First-principles data

## ordered GeS0.25Se0.25Te0.5 (space group No. 160), R3m ordered phase, 40% dissimilar pairs
PET-MAD-S 1.6 (machine-learned potential) results
volume: 25 Å³/atom

## AuScSe2 (space group No. 156)
PET-OMAD-S+D3(BJ) (machine-learned potential) results
volume: 22 Å³/atom

## Hf5C3P2 (space group No. 166)
r²SCAN results
volume: 15 Å³/atom

## Fe3CoMn2 (space group C2/m), -0.8% biaxial strain in the (001) plane
MEAM (force field) results
volume: 12 Å³/atom

## rock-salt ZnO (space group Fm-3m), +0.75% uniaxial strain along [001]
LDA+U results
volume: 9 Å³/atom
experiment: unstrained ZnO (P63mc): volume 11.90 Å³/atom (298 K, diffraction)

## Ta4Mo3Ir (space group Pmmm)
OFR2 results
volume: 16 Å³/atom

## C2As2F12N2Te4 (space group No. 14), under 3 GPa pressure
r²SCAN+D4 results
volume: 16 Å³/atom

## Rb2MgIBr3 (space group No. 71), under 3 GPa pressure
r²SCAN results
volume: 33 Å³/atom

## Heusler TiNi2Al
HSEsol results
volume: 12 Å³/atom

## Ta5MoSi4 (space group P4/m)
GGA-PBEsol results
volume: 15 Å³/atom

## Pd5Cu (space group No. 187)
r²SCAN results
volume: 14 Å³/atom

## WC (space group No. 129)
MACE-MPA-0 (machine-learned potential) results
volume: 10 Å³/atom
experiment: WC (P-6m2): volume 10.38 Å³/atom (300 K, diffraction)